Calculated properties

At the r2SCAN meta-GGA level, TaSbO5 (Cmmm) shows a V/N of 18.4 Å3/atom.
At the GGA-PBE level, Ga2Al2SnO8 (C2/m) (+2% axial strain in the [001] direction) shows a conduction-band effective mass of 0.31 m_e.
According to CHGNet 0.3.0 (machine-learned potential), InGaPSb (Pmm2) (+1% isotropic strain within the (001) plane) (remark: doubtful: it relaxed to a cell whose proportions differ from the given one's by over 8%) has a V/N of 27.5 Å3/atom.
According to PET-OMat-S (machine-learned potential), ordered Al0.5In0.5 (P4/mmm) (remark: doubtful: it relaxed to a cell whose proportions differ from the given one's by over 8%) has a Voigt–Reuss–Hill shear modulus of 4.80 GPa, an isotropic Young's modulus in the Voigt–Reuss–Hill (VRH) scheme of 13.94 GPa, an elastic tensor component C11 of 61.34 GPa, an elastic tensor component C12 of 48.09 GPa, an elastic tensor component C13 of 39.51 GPa and an elastic tensor component C33 of 56.01 GPa.
According to EAM (force field), B2 NiAl (Pm-3m) (remark: without LO-TO splitting) has a top zone-centre optical mode of 323 cm-1.
According to BLYP, ordered Hf0.25Zr0.75O2 (P-4m2) (+1.5% isotropic strain within the (001) plane) has a calculated band gap Eg of 3.82 eV.
At the PBE+D3 level, CdTe (P6_422) shows a calculated band gap Eg of 0.15 eV. Measurements on CdTe (phase not stated) find a band gap of 1.5 eV (bulk crystal).
According to AM05, CaY2CrO6 (R-3) (-1% isotropic strain within the (0001) plane) has a density of states within about 0.2 eV of the Fermi energy of 0.562 states/eV per atom, a spin polarization around the Fermi energy of 100 % and a maximum site-projected spin moment of 1.905 Bohr magnetons.
According to DFT-LDA, ScZnInO4 (R3m) has a conduction-band effective mass of 0.25 m_e.
At the GGA-PBEsol level, NbZr3O8 (P-4m2) (at a pressure of 4.5 GPa) shows a calculated band gap Eg of 0.00 eV.
At the PBE+U level, AuMnF4 (I4/mcm) shows a net magnetic moment μ of 0.67 μB/atom.
According to GGA-PBE, ordered Mg0.75Zn0.25F2 (Immm) has a V/N of 11.8 Å3/atom.
At the DFT-LDA level, RbCaBr3 (Pm-3m) shows a V/N of 33.8 Å3/atom.
At the GGA-PBEsol level, Fe2Co (Fmmm) shows a lattice constant a of 2.791 Å, a unit-cell edge length b of 3.978 Å, a c-axis length of 11.88 Å, a density ρ of 8.597 g cm⁻³ and an avg. NN distance rNN of 2.414 Å.
At the DFT-LDA level, Al3P2As (P3m1) shows a conduction-band effective mass of 0.32 m_e.
At the PET-OMat-S (machine-learned potential) level, NbTi3O8 (Immm) shows a V/N of 11.1 Å3/atom.
According to GGA-PBE, TlTi5Se8 (C2/m) (at a pressure of 2 GPa) has a V/N of 20.8 Å3/atom. As measured, TlTi5Se8 (C2/m) at ambient pressure has a volume of 21.22 Å³/atom (diffraction).
At the GGA-PBEsol level, Sc3CoC4 (Immm) shows a density of states within about 0.2 eV of the Fermi energy of 0.381 states/eV per atom.
According to rVV10, B6N5P (R32) has a hole effective mass (harmonic mean over directions) of 0.472 m_e, a Voigt–Reuss–Hill shear modulus of 70.56 GPa, an isotropic Young's modulus in the Voigt–Reuss–Hill (VRH) scheme of 175.8 GPa, an elastic tensor component C11 of 702.8 GPa and an elastic tensor component C12 of 181.5 GPa.
According to HSE06+D3(BJ), trigonal Te (P3121) (-0.75% biaxial strain in the (10-10) plane) has a calculated band gap Eg of 0.67 eV. In the lab, unstrained Te (P3121) shows a band gap of 0.33 eV (0 K).
According to GGA-PBEsol, BaN2 (C2/c) (-3.6% uniaxial strain along [100], other dimensions held) has a calculated band gap Eg of 0.00 eV.
At the GGA-PBEsol level, YAgSTe (Pmm2) shows a ΔHf of -1.07 eV/atom.
At the GGA-PBE level, Zr2TaNbN4 (P-6m2) (+0.75% isotropic strain within the (11-20) plane) shows a density of states within about 0.2 eV of the Fermi energy of 0.389 states/eV per atom, an elastic strain energy of 2.147 meV/atom and a mean in-plane stress (negative in compression) of 4.262 GPa.
According to DFT-LDA, Sc3In2Al3N8 (Cm) (remark: doubtful) has a conduction-band effective mass of 0.71 m_e.
According to GGA-PBEsol, Sn2SbTaO6 (Pmm2) has a density ρ of 7.054 g cm⁻³, an avg. NN distance rNN of 2.034 Å, a lattice constant a of 3.981 Å, a unit-cell edge length b of 5.651 Å, a c-axis length of 6.657 Å and an average nearest-neighbor distance at the 4-coordinate Ta site of 1.930 Å.
According to mBJ, Sr2GaTaO6 (I4/m) (-1% isotropic strain within the (001) plane) (remark: doubtful) has a hole effective mass (harmonic mean over directions) of 1.727 m_e.
According to SevenNet-0 (machine-learned potential), YLuSi2O7 (C2) has a ΔHf of -3.29 eV/atom.
At the HSE06@PBE level, Al8Te4Se3S (P3m1) (-2.4% biaxial strain in the (0001) plane) shows a calculated band gap Eg of 1.41 eV.
According to MACE-MPA-0 (machine-learned potential), ZrNb2TaN4 (Cm) has a V/N of 11.3 Å3/atom.
At the GGA-PBEsol level, Mg2OsH6 (Fm-3m) (+2% isotropic strain within the (111) plane) shows a lattice constant a of 6.678 Å, a density ρ of 5.466 g cm⁻³, an avg. NN distance rNN of 1.839 Å, a minimum first-shell distance around H of 1.698 Å, a first-shell H bond distance (max.) of 1.698 Å and a perpendicular strain ε⊥ along the (111) normal of -1.087 %. When unstrained Mg2OsH6 (K2PtCl6 type, Fm-3m) is measured, a = 6.683 Å (powder, X-ray and neutron diffraction).
At the GGA-PBEsol level, ordered Ni3Ge0.5Si0.5 (P4/mmm) (-1% isotropic strain within the (001) plane) shows an elastic strain energy of 2.179 meV/atom and a mean in-plane stress (negative in compression) of -3.402 GPa.
According to GW (G₀W₀@PBE), ordered In0.5Ga0.5P (P3m1) has a calculated band gap Eg of 1.03 eV. When In0.5Ga0.5P (phase not stated) is measured, the band gap is 1.86 eV (lattice-matched to GaAs; varies with ordering).